Calculated properties

When GeO4Zr in P-4m2, tetragonal (cell parameters taken from HfZrO4) is calculated with DFT (PBE), the computed band gap is 0.33 eV.
When O6PbSrTi2 in Pmm2, orthorhombic (+3% shear, axes [001] and [100]) is calculated with HSEsol, the computed band gap is 3.39 eV. Experimentally, Pb0.5Sr0.5TiO3 (alloy) has an optical gap of 3.55 eV (film).
When Co2Ni3Si10 in Immm, orthorhombic (+0.8% uniaxial strain parallel to [010]) is calculated with DFT (PBEsol), the computed band gap is 0.00 eV.
We ran hybrid DFT (HSE06) on Li2MgPb in P63/mmc (-1.2% biaxial strain in the (10-10) plane) and found that its computed band gap is 0.00 eV.
When ordered CdSe0.5Te0.5 in R3m, rhombohedral (+2% (0001) biaxial strain) is calculated with PBE0@PBE, the computed band gap is 1.58 eV.
We ran hybrid DFT (HSE06) on cubic germanium monotelluride in Fm-3m, cubic and found that its computed band gap is 0.45 eV. Measurements on GeTe (distorted rock salt, R3m) find a band gap of 0.6 eV.
When LiNO3 (lithium nitrate) in R-3c, rhombohedral is calculated with PBE0@PBE, the computed band gap is 6.04 eV.
When ordered Mg0.5Zn0.5Se in Cm, monoclinic is calculated with rev-vdW-DF2+U, the computed band gap is 1.92 eV.
When B20 cobalt monogermanide in P213, cubic is calculated with PBE0, the computed band gap is 0.00 eV. Measurements on CoGe (P213) find a band gap of 0 eV (metallic, no gap).
We ran PBE0@PBE on ordered InTe0.5Se0.5 in R3m, rhombohedral (at p = 2 GPa) and found that its computed band gap is 1.02 eV.
When ordered Ge0.5Sn0.5O2 in P21/c, monoclinic (-0.8% (001) biaxial strain) is calculated with HSE06@PBE, the computed band gap is 2.56 eV.
When PbCd2SeTe2 in Imm2 (at 2 GPa) is calculated with HSE06@PBE, the computed band gap is 1.50 eV.
When GeHfO8PbSi in Imm2, orthorhombic is calculated with HSE06@PBE, the computed band gap is 2.41 eV.
We ran hybrid DFT (HSE06) on ordered W0.5Mo0.5S2 in Pmma, orthorhombic (at p = 2 GPa) and found that its computed band gap is 1.19 eV. As measured, W0.5Mo0.5S2 (alloy, P63/mmc) at ambient pressure has a band gap of 1.4 eV (photoluminescence at ambient conditions).
We ran HSE06@PBE on chalcopyrite ZnGeAs2 in I-42d (-1% biaxial strain in the (110) plane) and found that its computed band gap is 0.98 eV. In the lab, unstrained ZnGeAs2 (I-42d) shows a band gap of 1.15 eV.
When low quartz (silicon dioxide) is calculated with HSE03, the computed band gap is 7.26 eV. In the lab, it shows an optical gap of 8.5 eV (the onset of absorption, not the exciton's peak, at 80 K, by optical absorption, on a single crystal).
When tetragonal zirconium dioxide (at p = 1.5 GPa) is calculated with hybrid DFT (HSE06), the computed band gap is 5.71 eV. When ZrO2 (tetragonal, P42/nmc) at ambient pressure is measured, the band gap is 5.8 eV.
We ran LDA (VWN) on ZnCNi3 in Pm-3m and found that its computed band gap is 0.00 eV.
When a two-dimensional (2D) nanosheet of SeTeW is calculated with HSE06@PBE, the computed band gap is 1.86 eV.
When Bi4GeTe7 in P-3m1, trigonal is calculated with hybrid DFT (HSE06), the computed band gap is 0.70 eV. In the lab, it shows a band gap of 0.21 eV (electrical resistivity).
When LuAlO3 (LuAP) in R3c, rhombohedral (+1.6% (0001) biaxial strain) is calculated with HSE06@PBE, the computed band gap is 6.68 eV.
When Ba2BiO6Ta in Pmm2, orthorhombic is calculated with HSE06@PBE, the computed band gap is 3.03 eV. In experiments on Ba2BiO6Ta (R-3), the band gap is 3.2 eV (film, 40 nm, optical absorption).
When Na2O6TiW in R3, rhombohedral (-0.5% uniaxial strain parallel to [11-20]) is calculated with DFT (PBE), the computed band gap is 2.19 eV.
We ran hybrid DFT (HSE06) on Bi5PSe3Te3 in P3m1, trigonal (remark: doubtful: the step to a band edge, which was taken from another method's bands, may not hold here) and found that its computed band gap is 0.00 eV.